* PbS (lead sulphide), two-dimensional crystal: r2SCAN meta-GGA electron affinity 2.53 eV
* Y4AsO4Cl (P2/m): PBE0@PBE calculated band gap 2.51 eV
* In4P2AsSb (C2): DFT (PBE) volume 29.6 Å³ per atom
* indium aluminum oxide (InAlO3) (I4/mcm): MACE-MPA-0 (machine-learned potential) volume 10.2 Å³ per atom
* WMo2VTeO7 (Cm): PBE+D3(BJ) volume 13.2 Å³ per atom
* anduoite (ruthenium diarsenide): DFT-LDA calculated band gap 0.44 eV [experimental value: optical gap = 0.8 eV (powder, 295 K, approximate, diffuse reflectance)]
* CaC2-III (C2/m): DFT (PBEsol) volume 15.7 Å³ per atom [experimental value: CaC2 (P-1): volume = 16.32 Å³/atom (diffraction)]
* wurtzite cuprous chloride: AM05 lowest optical phonon at the zone centre (negative if imaginary) 31.19 cm⁻¹
* WMo2NbTe8 (Pm): PBE+D3(BJ) calculated band gap 0.00 eV
* ordered CuBr0.5I0.5 (R3m): DFT (PBEsol) lattice constant a 4.110 Å, lattice constant c 20.03 Å, density 5.678 g/cm³, mean distance to the nearest neighbour 2.474 Å
* yttrium selenide (Y4Se3) (R-3m): DFT (PBEsol) volume 24.9 Å³ per atom
* WAs2 (C2/m), -1.6% biaxial strain in the (010) plane: DFT (PBE) lattice constant a 9.020 Å, lattice constant b 3.396 Å, lattice constant c 7.619 Å, density 10.88 g/cm³, mean distance to the nearest neighbour 2.543 Å, shortest distance from As to its first shell of neighbours 2.431 Å [experimental value: WAs2 (C2/m): a = 9.079, b = 3.318, c = 7.692 Å (on the paper's own axes)]